| crystal | symmetry | system | observed | method | calculated bandgap [eV] |
|---|---|---|---|---|---|
| (110) orthorhombic Sb2Te3 surface | No. 43 | 9.5 Å thick layer | bulk Sb2Te3 (R-3m): band gap = 0.3 eV (300 K) | HSE06 | 0.87 |
| hexagonal MoTe2 | No. 187 | two-dimensional crystal, 2 layers thick | MoTe2 (2H, P63/mmc): optical gap = 0.96 eV (few layers, film, 3 layers, 8 K, FTIR transmittance) | LDA | 1.07 |
| (11-20) rhombohedral Ga4AlAs3Sb2 surface | No. 160 | 4.1 Å thick layer | - | PBEsol | 1.36 |
| (11-20) trigonal CdZn3S2Te2 surface | No. 156 | 8.3 Å thick layer | - | HISS+SOC | 2.74 |
| ScPdP | Pnma | (001) surface, 3.7 Å film | - | HSE06 | 0.48 |
| KZnSb | P-6m2 | (11-20) surface, 4.5 Å film | - | PBEsol | 0.86 |
| hexagonal Al6Sb5As | No. 189 | - | - | HSE06 | 0.00 |
| monoclinic Na5SbO5 | No. 12 | - | - | r2SCAN50 | 6.64 |
| monoclinic WMoS2Te2 | No. 6 | two-dimensional crystal, thickness 1 layer | - | GW (G0W0@r2SCAN) | 2.16 |
| monoclinic Pd12SnBiAs2 | No. 10 | - | - | SCAN+rVV10 | 0.00 |
| β-PbO | No. 57 | - | band gap = 2.8 eV (massicot) | HSE06+D3 | 3.06 |
| BiAlO3 | - | (001) slab, ca. 10 Å thick, in the ordered crystal's own setting | - | LDA | 1.88 |